First-principles data

When CuTi3 in Pm-3n (lattice parameters set to Ti3Au values) is calculated with MACE-MPA-0 (machine-learned potential) (remark: without LO-TO splitting), the top zone-centre optical mode is 255 cm-1. As measured, unstrained SrC2 (I4/mmm) has a volume of 19.09 Å³/atom (diffraction). We ran DFT (PBEsol) on CaC2-type SrC2 (-1.5% equibiaxial strain in (001)) and found that its mean atomic volume is 17.9 A^3/atom. When AgFrS in Cmcm is calculated with r2SCAN+rVV10, the effective mass of electrons is 0.45 mₑ. When Ga5N2As3 in Imm2 is calculated with DFT (PBEsol), the E_form is -0.20 eV atom⁻¹. When Ga5FeLa in P4/mmm is calculated with DFT (r2SCAN) (remark: not the ground state; doubtful), the E_form is -0.28 eV atom⁻¹. Measurements on unstrained ZnS (β, F-43m) find a band gap of 3.6 eV (0 K). When zinc-blende ZnS in F-43m (+2% uniaxial strain along [110]) is calculated with DFT-LDA, the calculated lowest direct bandgap is 2.067 eV. When RbHS in P21/m (+0.75% biaxial strain in the (010) plane) is calculated with hybrid DFT (HSE06), the calculated lowest direct bandgap is 4.217 eV. As measured, AuV3 (Pm-3m) has a volume of 15.57 Å³/atom (diffraction). When A15 AuV3 is calculated with DFT (r2SCAN), the mean atomic volume is 14.2 A^3/atom. We ran DFT (PBEsol) on IrCsSe2 in P-3m1 (remark: without LO-TO splitting) and found that its top zone-centre optical mode is 215 cm-1. When ZnHg5Se2Te4 in P3m1 is calculated with PBEsol+U, the calculated VBM–CBM gap is 0.00 eV. When ZrRhPdAg in Pmmm is calculated with DFT (PBEsol) (remark: without LO-TO splitting), the top zone-centre optical mode is 214 cm-1. We ran SevenNet-0 (machine-learned potential) on ordered In0.6Al0.4P0.8Sb0.2 in Imm2 and found that its mean atomic volume is 25.8 A^3/atom. We ran SOGGA on GaIn2AsP2 in I-4m2 and found that its mean atomic volume is 24.1 A^3/atom. When AlW3Ti4 in Pmmm is calculated with hybrid DFT (HSE06), the calculated VBM–CBM gap is 0.00 eV. We ran DFT (r2SCAN) on CaGeIn4Se8 in R3m and found that its lowest zone-center optical phonon frequency (negative if imaginary) is 36.39 cm-1. When CsBrF2 in Pnnm is calculated with DFT (PBEsol), the one-third of the trace of the high-frequency dielectric tensor is 2.380 and the n∞ (orientational average) is 1.543.